DFT results

ordered YAgSe1.5S0.5 (space group No. 8) by DFT (LDA) -> calculated band gap 1.45 eV
ordered K0.5Na0.5GeH3 (space group No. 6) by RS-DDH -> calculated band gap 3.76 eV
BaPd2Ge (space group No. 166) by DFT-HSE06 -> calculated band gap 0.00 eV
SrLaAuS3 (space group No. 63) by vdW-DF -> calculated band gap 1.94 eV
Bi3GaO (space group No. 221) by PBEsol+SOC -> calculated band gap 0.00 eV
TiAs (titanium monoarsenide) (space group No. 187), -3% equibiaxial strain in (0001), other strain components zero by DFT-HSE06 -> calculated band gap 0.00 eV [measured: unstrained TiAs (P63/mmc): band gap 0 eV (metallic, no gap)]
HfSi5C6 (space group No. 146) by LAK -> calculated band gap 2.02 eV
double perovskite strontium aluminum tantalate (space group No. 225), P = 5 GPa by DFT-PBEsol -> calculated band gap 3.61 eV
ZnGeO3 (zinc metagermanate) (space group No. 38), uniaxial strain ε = +0.8% along [010] by r2SCANh -> calculated band gap 3.00 eV
CdTl4P4S (space group No. 160), P = 1.5 GPa by HISS -> calculated band gap 0.33 eV
ordered Al0.75In0.25P0.5As0.5 (space group No. 25) by SCAN -> calculated band gap 1.63 eV
NbPt3 (space group P4/mmm), on the lattice of MoPt3 by DFT-HSE06 -> calculated band gap 0.00 eV
KCdSb (space group No. 194) by rSCAN -> calculated band gap 0.46 eV
NiO (nickel monoxide) (space group No. 63) by SCAN+rVV10 -> calculated band gap 1.25 eV [measured: NiO (rocksalt (cubic), Fm-3m): band gap 4.3 eV]
Rb2TeBr4 (space group No. 139), keeping the Rb2SeBr4 lattice by r2SCAN+SOC -> calculated band gap 2.03 eV
Sr2MgTeO6 (space group No. 12) by DD-RSH-CAM -> calculated band gap 6.38 eV